Calculated properties

With r²SCAN, we obtain for AuAg3Sn4 [Pmma, No. 51] an average DOS within approximately ±0.4 eV of the Fermi level of 0.345 states/eV per atom.
With GGA-PBEsol, we obtain for AlB3Sb4 [P-43m, No. 215] a mean atomic volume of 21 Å^3/atom.
Calculations on SnGeS2Se2 [P2/m, No. 10] with PBE+D3(BJ) yield a mean atomic volume of 23 Å^3/atom.
Calculations on Ag2YAuCl6 [Fm-3m, No. 225] with WC (remark: doubtful: it includes the strain energy of another functional's geometry) yield an E_form of -0.8 eV per atom.
Calculations on PdBi2S6 [C2/m, No. 12] with rev-vdW-DF2 yield an E_form of -0.3 eV per atom.
With GGA-PBEsol, we obtain for LaYO3 [P3m1, No. 156] (5 GPa) (remark: without LO-TO splitting) an ω_max(Γ) of 507 cm^-1.
Calculations on BiAlN2 [R-3m, No. 166] (12 GPa) with PET-MAD-S 1.6 (machine-learned potential) yield a mean atomic volume of 11 Å^3/atom.
Calculations on HfVPtTe6 [P3m1] with PBE+D3(BJ) yield a net spin moment of 0.2 μB per atom.
Calculations on HfSi3O8 [C2] with GGA-PBE yield an electron band mass of 0.62 m_e.
Calculations on Mg2ScNbO6 [P4/mmm, No. 123] with GGA-PBEsol yield a crystallographic density Dx of 3.790 g/cm³, a nearest-neighbor distance averaged over all atoms of 2.065 Å, an a of 3.936 Å, a lattice parameter c of 7.991 Å and an average nearest-neighbor distance at the 12-coordinate Mg site of 2.809 Å.
Calculations on columbite TiO2 (+1% [001] uniaxial strain, lateral dimensions fixed) with GGA-PBEsol yield a theoretical minimum direct energy gap of 2.653 eV. In the lab, unstrained TiO2 (anatase, I41/amd) shows a smallest direct gap of 3.98 eV (experiment quoted from earlier work).
With HSE06@PBE, we obtain for Sr2HfSnO6 [P4/mmm, No. 123] a theoretical band gap Eg of 4.0 eV.
Calculations on Si2CGe [Cm, No. 8] (-1.5% (001) biaxial strain, out-of-plane dimension fixed) with LDA yield an average DOS within approximately ±0.2 eV of the Fermi level of 0.346 states/eV per atom.
Calculations on HfTi2TaO8 [Pmmm] with revTPSS (remark: doubtful) yield an average DOS within approximately ±0.4 eV of the Fermi level of 0.292 states/eV per atom and a spin polarization around the Fermi energy of 44.47 %.
With HSE06@PBE, we obtain for Cs2PbGeI6 [Fm-3m] a theoretical band gap Eg of 1.2 eV.
Calculations on Ti2MnRu [P4/mmm, No. 123] with GGA-PBE yield an average DOS within approximately ±0.2 eV of the Fermi level of 0.627 states/eV per atom, a ⟨vF⟩ of 4.169 10⁵ m/s, a spin polarization around the Fermi energy of -43.62 %, a shear modulus (VRH average) of 86.24 GPa, a polycrystalline Young's modulus (Hill) of 224.8 GPa and an elastic stiffness coefficient c11 of 351.7 GPa.
With MACE-MPA-0 (machine-learned potential), we obtain for Sr2TaSnO6 [P4/mmm, No. 123] (remark: without LO-TO splitting) an ω_max(Γ) of 581 cm^-1.
With PET-MAD-S 1.6 (machine-learned potential), we obtain for Hf3Zr3TiN7 [I4mm] (-3.6% biaxial strain in the (100) plane, other dimensions held) a strain-induced change in total energy of 54.70 meV per atom and an avg. in-plane stress (+ = tension) of -22.86 GPa.
With GGA-PBEsol, we obtain for WMoO6 [P4/n, No. 85] (-2% strain applied along the [100] axis) (remark: doubtful) a directional harmonic mean hole mass ⟨1/mh*⟩⁻¹ of 1.202 m_e.
With HSE06@PBE, we obtain for GeSi2O6 [C222, No. 21] (+0.5% strain applied along the [100] axis) (remark: doubtful: the step to a band edge, which was taken from another method's bands, may not hold here) a theoretical band gap Eg of 6.7 eV.
With PET-MAD-S 1.6 (machine-learned potential), we obtain for ZnS [P63mc] (+1.6% biaxial strain in the (0001) plane, other dimensions held) a strain-induced change in total energy of 5.473 meV per atom and an avg. in-plane stress (+ = tension) of 2.709 GPa.
Calculations on BaPbRu2O6 [I-42m, No. 121] with MACE-MPA-0 (machine-learned potential) yield an E_form of -1.5 eV per atom.
With r²SCAN, we obtain for Cd3Se2Te [P3m1, No. 156] (remark: doubtful: it includes the strain energy of another functional's geometry) an E_form of -0.7 eV per atom.
Calculations on Fe3PtNi4 [P4/mmm] (+0.5% uniaxial strain along [001]) with GGA-PBEsol yield an average DOS within approximately ±0.2 eV of the Fermi level of 0.758 states/eV per atom, a spin polarization around the Fermi energy of -54.55 %, a max. atomic spin moment ms of 2.792 μ_B, a strain-induced change in total energy of 0.170 meV per atom and an applied uniaxial stress (σ > 0 for tension) of 0.772 GPa.
Calculations on SbAgSn2Al2 [P-6m2] with GGA-PBEsol (remark: doubtful: it includes the strain energy of another functional's geometry) yield an E_form of 0.2 eV per atom.
With PBE0@PBE, we obtain for Ba2Hf2O5S [Pmmm, No. 47] (12 GPa) a theoretical minimum direct energy gap of 4.166 eV.
Calculations on TiW2ZrSi4 [Pmm2, No. 25] with GGA-PBE (remark: doubtful: it includes the strain energy of another functional's geometry) yield an E_form of -0.2 eV per atom.
Calculations on HgAsNI2 [Amm2, No. 38] with rev-vdW-DF2 yield a mean atomic volume of 32 Å^3/atom.
With GGA-PBEsol, we obtain for MnCl2 [C2/m] (-1% biaxial strain in the (001) plane) a max. atomic spin moment ms of 4.293 μ_B.
Calculations on RbAgI2 [P-3m1, No. 164] (2 GPa) with HSE yield a theoretical minimum direct energy gap of 3.654 eV.
Calculations on Mg3Zn5O8 [Cm, No. 8] (-1.5% equibiaxial strain in (100)) with GGA-PBEsol yield an a of 11.87 Å, a unit cell dimension b of 3.212 Å, a lattice parameter c of 11.10 Å, a crystallographic density Dx of 4.688 g/cm³, a nearest-neighbor distance averaged over all atoms of 1.960 Å and a minimum first-shell coordination distance d_min of Zn of 1.956 Å.
With GGA-PBEsol, we obtain for RbFeF4 [P4/mmm, No. 123] an a of 3.886 Å, a lattice parameter c of 6.405 Å, a crystallographic density Dx of 3.731 g/cm³ and a nearest-neighbor distance averaged over all atoms of 2.098 Å.